{"compound": "CaBaZr2O6", "space_group": "P4/mmm", "method": "SevenNet-l3i5+D3(BJ) (machine-learned potential)", "energy of formation [eV per atom]": -3.23}
{"compound": "Mg3BIn", "space_group": "#221", "method": "DFT (PBE)", "energy of formation [eV per atom]": 0.16}
{"compound": "Sn3CuAu2", "space_group": "#12", "method": "DFT (PBE)", "energy of formation [eV per atom]": -0.07}
{"compound": "PtHfSi", "space_group": "#216", "method": "rev-vdW-DF2", "energy of formation [eV per atom]": -0.99}
{"compound": "InS", "space_group": "Pm-3m", "method": "r2SCAN meta-GGA", "energy of formation [eV per atom]": -0.24, "measured": "InS (Pnnm): formation enthalpy = -138.1 kJ/mol (298.15 K)"}
{"compound": "rock-salt HfN", "method": "DFT (PBE)", "remark": "doubtful", "energy of formation [eV per atom]": -1.68, "measured": "formation enthalpy = -88.2 kcal/mol (B1, 298 K)"}
{"compound": "InBiGe2P4", "space_group": "I-4", "method": "PET-OMat-S (machine-learned potential)", "energy of formation [eV per atom]": 0.14}
{"compound": "HfSSe", "space_group": "P-3m1", "system": "P-3m1 order with 38% unlike pairs", "method": "MACE-MPA-0+D3(BJ) (machine-learned potential)", "energy of formation [eV per atom]": -1.55}
{"compound": "LaB6", "space_group": "#221", "method": "DFT-LDA", "energy of formation [eV per atom]": -0.57, "measured": "formation enthalpy = -400.4 kJ/mol (298 K, solution calorimetry in Pt)"}
{"compound": "CdZn4MgO6", "space_group": "#5", "method": "DFT (PBEsol)", "energy of formation [eV per atom]": -1.60}
{"compound": "MoS2", "system": "sheet", "method": "r2SCAN+rVV10+SOC", "energy of formation [eV per atom]": -1.00}
{"compound": "monoclinic Cu2GeS3", "method": "DFT (PBEsol)", "remark": "doubtful: it includes the strain energy of another functional's geometry", "energy of formation [eV per atom]": -0.35, "measured": "formation enthalpy = -213.7 kJ/mol (298 K, EMF with Cu4RbCl3I2 solid electrolyte)"}
{"compound": "Au3In4P7", "space_group": "#160", "method": "PBE+D3(BJ)", "remark": "doubtful: it includes the strain energy of another functional's geometry", "energy of formation [eV per atom]": 0.04}
{"compound": "NbTa2TiC4", "space_group": "#8", "method": "SevenNet-l3i5 (machine-learned potential)", "energy of formation [eV per atom]": -0.72}
{"compound": "GeSO3", "space_group": "#11", "method": "r2SCAN meta-GGA", "energy of formation [eV per atom]": -1.12}
{"compound": "Sn2ZrPbO6", "space_group": "P4/mmm", "method": "SevenNet-l3i5 (machine-learned potential)", "energy of formation [eV per atom]": -1.47}
{"compound": "SbScSe2Te", "space_group": "#160", "method": "PBE+D3(BJ)", "energy of formation [eV per atom]": -0.82}
{"compound": "AlScYN3", "space_group": "#107", "method": "PET-OMAD-S (machine-learned potential)", "energy of formation [eV per atom]": -1.55}
{"compound": "HfZrVSe6", "space_group": "P3m1", "method": "DFT (PBE)", "remark": "doubtful: it includes the strain energy of another functional's geometry", "energy of formation [eV per atom]": -0.79}
{"compound": "ZnHgCdS3", "space_group": "#156", "method": "DFT (PBEsol)", "energy of formation [eV per atom]": -0.53}
{"compound": "GaInTe2", "space_group": "#166", "method": "DFT (PBE)", "energy of formation [eV per atom]": -0.26}
{"compound": "SrPb2V6O18", "space_group": "R3m", "method": "PBE+U", "energy of formation [eV per atom]": -2.33}
{"compound": "TiTaGeSi3", "space_group": "#5", "method": "r2SCAN meta-GGA", "remark": "doubtful: it includes the strain energy of another functional's geometry", "energy of formation [eV per atom]": -0.42}
{"compound": "Ta2O5", "space_group": "Pmm2", "method": "DFT (PBEsol)", "remark": "doubtful: it includes the strain energy of another functional's geometry", "energy of formation [eV per atom]": -2.85, "measured": "Ta2O5 (phase not stated): formation enthalpy = -488.8 kcal/mol (298 K, combustion calorimetry)"}
{"compound": "GeSn5C2", "space_group": "#160", "method": "DFT (PBE)", "energy of formation [eV per atom]": 0.63}
{"compound": "Ti2CaSr2O7", "space_group": "#107", "method": "r2SCAN meta-GGA", "remark": "doubtful: it includes the strain energy of another functional's geometry", "energy of formation [eV per atom]": -3.43}
{"compound": "WHfCGe", "space_group": "#160", "method": "DFT (PBEsol)", "energy of formation [eV per atom]": -0.37}
{"compound": "NiVO3F", "space_group": "P21/m", "method": "PBE+U", "energy of formation [eV per atom]": -2.14}
{"compound": "BaSrHf2O6", "space_group": "Imm2", "method": "MS2", "remark": "doubtful: it includes the strain energy of another functional's geometry", "energy of formation [eV per atom]": -3.56}
{"compound": "BiPb2NbO6", "space_group": "Pmm2", "method": "DFT (PBE)", "energy of formation [eV per atom]": -1.65}
{"compound": "Mg2SrAs2", "space_group": "#164", "method": "r2SCAN meta-GGA", "energy of formation [eV per atom]": -1.17}
{"compound": "BAl5N6", "space_group": "R32", "method": "DFT-LDA", "remark": "doubtful: it includes the strain energy of another functional's geometry", "energy of formation [eV per atom]": -1.50}